Computed values

MACE-MPA-0 (machine-learned potential) gives ordered Hf0.5Zr0.5N [Fdd2] a volume of 11.9 Å³/atom. GGA-PBEsol gives Ge2SiN4 [Pm] a volume of 11.7 Å³/atom. In the lab, unstrained CdS (P63mc) shows a volume of 25.12 Å³/atom (diffraction). PET-MAD-S 1.6+D3(BJ) (machine-learned potential) predicts that wurtzite CdS [P63mc] ((0001)-plane biaxial strain: +1.2%) has a volume of 25.2 Å³/atom. Experiment gives AlN (P63mc) a volume of 10.43 Å³/atom (diffraction). GGA-PBE gives 2H-AlN a volume of 10.7 Å³/atom. GGA-PBE gives CeNO4 [Cmcm] (-3% uniaxial strain parallel to [100]) a volume of 16.8 Å³/atom. Experiment gives TiFe2 (P63/mmc) a volume of 13.00 Å³/atom (diffraction). MACE-MPA-0 (machine-learned potential) gives hexagonal Laves phase TiFe2 a volume of 12.9 Å³/atom. PET-OMat-S (machine-learned potential) gives PtPdNi2 [I-4m2] a volume of 13.3 Å³/atom. PBE+U predicts that NaSrVO4 [Pnma] has a volume of 15.5 Å³/atom. Measurements on BP (F-43m) at ambient pressure find a volume of 11.77 Å³/atom (diffraction). GGA-PBEsol gives wurtzite BP [P63mc] (at 7.5 GPa) a volume of 11.1 Å³/atom. GGA-PBE predicts that ordered Ge0.5Sn0.5N [R-3m] (at 7.5 GPa) has a volume of 12.6 Å³/atom. Stillinger-Weber (force field) gives ordered Cd0.625Zn0.375Se [Cm] a volume of 25.7 Å³/atom. r2SCAN meta-GGA gives Mg2Zn3O5 [Imm2] (-1% biaxial strain in the (001) plane) a volume of 11.8 Å³/atom. PET-MAD-S 1.6 (machine-learned potential) predicts that Mg3Cd3SeTe5 [P3m1] (+3.6% biaxial strain in the (10-10) plane) has a volume of 34.6 Å³/atom. GGA-PBEsol gives ordered CuIn0.5Ga0.5Se2 [I-4] ((100)-plane biaxial strain: -1.5%) a volume of 22.6 Å³/atom. GGA-PBE predicts that TiAl [P-6m2] has a volume of 16.7 Å³/atom. r2SCAN meta-GGA predicts that Mg2ZnO3 [P-3m1] ((0001)-plane biaxial strain: -1.2%) has a volume of 9.3 Å³/atom. GGA-PBEsol gives BaSr2Sn3O9 [P4/mmm] a volume of 13.6 Å³/atom. GGA-PBE predicts that Ca3Hg2 [P4/mbm] has a volume of 30.9 Å³/atom. Experiment gives Sc (P63/mmc) a volume of 24.97 Å³/atom (diffraction). vdW-DF2 gives hcp Sc [P63/mmc] a volume of 25.1 Å³/atom. In the lab, SnTe (Fm-3m) shows a volume of 31.45 Å³/atom (diffraction). rev-vdW-DF2 gives SnTe [Cmcm] a volume of 31.8 Å³/atom. GGA-PBEsol predicts that VTaO4 [Cmc21] has a volume of 11.4 Å³/atom. GGA-PBEsol predicts that ordered Ga0.5Al0.5P0.5Sb0.5 [Pmm2] has a volume of 24.3 Å³/atom. DFT-LDA gives Ga3PAs2 [P3m1] (17% unlike-species pairs, P3m1 ordering) a volume of 21.5 Å³/atom. rigid-ion Morse (force field) predicts that ordered Ba0.75Sr0.25SnO3 [Pmm2] (+2.4% uniaxial strain parallel to [100]) (remark: doubtful) has a volume of 14.1 Å³/atom.